DFT (r2SCAN) gives LaYNb2O8 [P2] (+0.75% biaxial strain in the (100) plane) a strain perpendicular to the (100) plane of -0.572 %.

PET-MAD-S 1.6+D3(BJ) (machine-learned potential) gives ScB7N8 [Cm] a K$_{0}$ of 150 GPa.

DFT (LDA) gives AlTaO$_{4}$ (aluminium tantalate) [P-4m2, no. 115] (pressurized to 4.5 GPa) a computed VBM–CBM gap of 2.9 eV.

WC predicts that the Sc-Mn-Al compound ScMn$_{4}$Al$_{8}$ [I4/mmm, no. 139] (+1.5% strain along the [100] axis, no transverse cell relaxation) has a near-Fermi-level density of states (DOS, window half-width ≈ 0.4 eV) of 0.675 states/eV per atom.

DFT (r2SCAN) gives La$_{3}$Ge$_{2}$N$_{3}$O$_{4}$ [I-4m2, no. 119] a computed VBM–CBM gap of 0.9 eV.

DFT-PBEsol predicts that MgPb$_{3}$ZnTe$_{5}$ (magnesium lead zinc telluride) [Cm, no. 8] has a volume of 31 Å³/atom.

When unstrained BaTiO3 (R3m) is measured, the volume is 12.83 Å³/atom (diffraction). MACE-MPA-0 (machine-learned potential) gives rhombohedral barium titanium oxide [R3m, no. 160] (+1.5% (0001) biaxial strain) a volume of 14 Å³/atom.

DFT-PBEsol gives TaVP2 [Imm2] a computed VBM–CBM gap of 0.0 eV.